Within DFT-LDA, PbHg$_{3}$Te$_{4}$ (I$\bar{4}$2m) is found to have a volume of 36 Å³/atom.
Within r2SCAN meta-GGA, Zr$_{2}$IrRh$_{3}$ (R$\bar{3}$m) is found to have a volume of 17 Å³/atom.
Zn$_{2}$NF (Fd$\bar{3}$m) was studied in DFT (PBEsol), where its volume equals 11 Å³/atom.
Within PET-OMAD-S (machine-learned potential), NiAs-type NiS (-0.75% biaxial strain in the (0001) plane) is found to have a volume of 13 Å³/atom. Experimentally, unstrained NiS (P63/mmc) has a volume of 13.71 Å³/atom (300 K, diffraction).